When Cu7InO4 [C2/m, No. 12] is calculated with SevenNet-l3i5 (machine-learned potential) (remark: doubtful: it relaxed to a cell whose proportions differ from the given one's by over 8%), the volume is 13.7 Å³ per atom. We ran PBE on ordered Ge0.25Sn0.75O2 [C2/m, No. 12] and found that its volume is 12.1 Å³ per atom. We ran PBEsol on Mo4HgPb [C2/m] and found that its volume is 17.2 Å³ per atom. We ran PW91 on double perovskite Ba2O6ScTa [Fm-3m, No. 225] (P4/mmm chemical order, 100% hetero-pairs) and found that its volume is 14.2 Å³ per atom. We ran PBEsol on MgLiSn [F-43m] (+2% uniaxial strain along [111]) and found that its volume is 21.5 Å³ per atom. We ran PET-OMat-S (machine-learned potential) on CoSi2TiV [I-4m2, No. 119] and found that its volume is 14.1 Å³ per atom. When VNbN2 [P4/mmm] is calculated with SevenNet-l3i5 (machine-learned potential), the volume is 10.1 Å³ per atom. We ran PBE on CPTaW [P3m1, No. 156] and found that its volume is 16.2 Å³ per atom. When CdTe (F-43m) is measured, the volume is 34.01 Å³/atom (diffraction). We ran PBE+D4 on wurtzite CdTe [P63mc] and found that its volume is 34.9 Å³ per atom. When Si6Ta2Ti [C222, No. 21] (-2% axial strain in the [010] direction) is calculated with PBEsol, the volume is 13.9 Å³ per atom. When HfSiO4 (I41/amd) is measured, the volume is 10.73 Å³/atom (diffraction). We ran PET-OMat-S (machine-learned potential) on hafnium silicate (HfSiO4) [F-43m, No. 216] and found that its volume is 23.3 Å³ per atom. When YScGaN3 [P3m1] is calculated with PET-OMat-S (machine-learned potential), the volume is 12.0 Å³ per atom.